Computed values

PBEsol predicts that Y3Ag4InS8 (C2/m) has a volume of 25.6 Å³ per atom.
optPBE-vdW predicts that ZrHfNbN3 (P3m1) (-1.5% biaxial strain in the (0001) plane) has a volume of 11.4 Å³ per atom.
r2SCAN+D3(BJ) gives Mo$_2$SeTe$_3$ (Pm, monoclinic) (+1.5% uniaxial strain along [100]) a volume of 25.0 Å³ per atom.
PBEsol predicts that BaCdSn (P63/mmc) has a volume of 32.7 Å³ per atom.
HSE06 gives Li$_3$InAg$_2$At$_6$ (P31m, trigonal) a volume of 41.2 Å³ per atom.
PBEsol gives antiperovskite Mg$_3$NSb (+0.8% biaxial strain in the (001) plane) a volume of 16.5 Å³ per atom.
In experiments on AgAlTe2 (I-42d) at ambient pressure, the volume is 29.31 Å³/atom (diffraction). HSE06 gives chalcopyrite silver aluminum telluride (at 8 GPa) a volume of 27.1 Å³ per atom.
PBEsol gives Cr$_3$Cu$_2$ (I4/mmm, tetragonal) (at 4 GPa) (remark: doubtful) a volume of 11.2 Å³ per atom.